First-principles data

Formula  Symmetry  System  Method  Remark  Result  experiment
WTe₂  -  2D slab  PET-MAD-S 1.6 (machine-learned potential)  -  frequency of the lowest Γ-point optical mode (negative values denote imaginary frequencies) 112.2 cm^-1  -
CaZn₂Si₂  P4/nmm, tetragonal  -  AM05  -  formation energy per atom -0.29 eV atom⁻¹  -
CoZnO₃  R3̄, rhombohedral  +1% uniaxial strain along [0001], other dimensions held  PW91  -  net spin moment 0.20 Bohr magnetons per atom  -
In₆Ga₆TeS₂Se₉  P31m, trigonal  +1.2% biaxial strain in the (0001) plane  HSE06@PBE  -  calculated minimum vertical band gap 0.982 eV  -
ordered Mo₀.₅W₀.₅O₃  P4mm, tetragonal  +2.4% biaxial strain in the (110) plane, other dimensions held  GGA-PBEsol  doubtful: the cells may differ in a second way, such as a distortion that only some of them made, so their differences needn't come from the stated change  average nearest-neighbor distance ⟨d_NN⟩ 1.816 Å; maximum distance from Mo to its first-shell neighbors 1.961 Å  -
YAlN₂  R3̄m, rhombohedral  -  GW (G0W0@PBE)  -  calculated minimum vertical band gap 3.004 eV  -
Pb₂GeSiO₈  Cmm2, orthorhombic  on the lattice of Sn2GeSiO8  B3LYP  -  calculated bandgap energy 2.45 eV  -
LiNbO₃  C2/m, monoclinic  +0.5% biaxial strain in the (001) plane  GGA-PBEsol  doubtful  electron band mass 4.39 m₀  -
Pt₃Pb₂TeS  R3m, rhombohedral  +1.5% biaxial strain in the (0001) plane, other dimensions held  GGA-PBEsol  -  calculated bandgap energy 0.00 eV  -
ZrNb₃Mo₂C₃  P3m1, trigonal  -  GGA-PBEsol  doubtful: it includes the strain energy of another functional's geometry  formation energy per atom -0.44 eV atom⁻¹  -
GaAl₂P₂As  Cm, monoclinic  -  PBE+D3(BJ)  doubtful  electron band mass 0.34 m₀  -
Co₂NiCu  Pmm2, orthorhombic  -1.2% biaxial strain in the (001) plane  GGA-PBEsol  -  maximum distance from Ni to its first-shell neighbors 2.474 Å; strain perpendicular to the (001) plane 1.072 %  -
LiSbHf2O6  I-42m  at 4 GPa  GGA-PBEsol  -  directional harmonic mean hole mass ⟨1/m_h*⟩⁻¹ 1.248 m₀  -
Ti₃VO₈  C2/m, monoclinic  -  GGA-PBEsol  doubtful  D(E) averaged from about 0.4 eV below to about 0.4 eV above E_F 0.286 states/eV per atom; spin polarization near the Fermi level 83.16 %  -
MnNiCl₄  Cmmm, orthorhombic  +1.5% shear strain between [001] and [010]  GGA-PBE  -  net spin moment 0.50 Bohr magnetons per atom  -
Na₃NiP₂O₈  C2/c, monoclinic  -  r²SCAN  -  net spin moment 0.07 Bohr magnetons per atom  -
BaSn₃O₄  -  2D slab, on the lattice of PbSn3O4  SCAN  doubtful  EA 1.01 eV  -
In₃Cu₅O₄  C2, monoclinic  +1% biaxial strain in the (001) plane  GGA-PBEsol  -  atomic volume 16.2 Å³ per atom  -
Mn2PtNi  Pmmm  +1% biaxial strain in the (001) plane  GGA-PBEsol  doubtful  calculated bandgap energy 0.00 eV  -
MgCd2S3  P63mc  +1% biaxial strain in the (10-10) plane  GGA-PBE  -  electron band mass 0.17 m₀  -
In₃PAs₂  P3m1, trigonal  -  HSEsol  -  calculated minimum vertical band gap 0.501 eV  In3PAs2 (alloy, F-43m): band gap 0.7 eV (0 K, transmission edge and photoluminescence)
GaAlO3  R-3  -  MACE-MPA-0+D3(BJ) (machine-learned potential)  -  atomic volume 9.2 Å³ per atom  -
Cu₄Cd₄AsP₃  P4̄3m, cubic  -  GGA-PBE  -  mass per unit volume 6.443 g/cm3; average nearest-neighbor distance ⟨d_NN⟩ 2.604 Å; lattice parameter a 6.079 Å; ⟨d⟩ from the Cd site to its 10 NNs 2.878 Å  -
VNbSe4  Cmmm  +2% biaxial strain in the (001) plane  DFT-LDA  -  net spin moment 0.00 Bohr magnetons per atom  -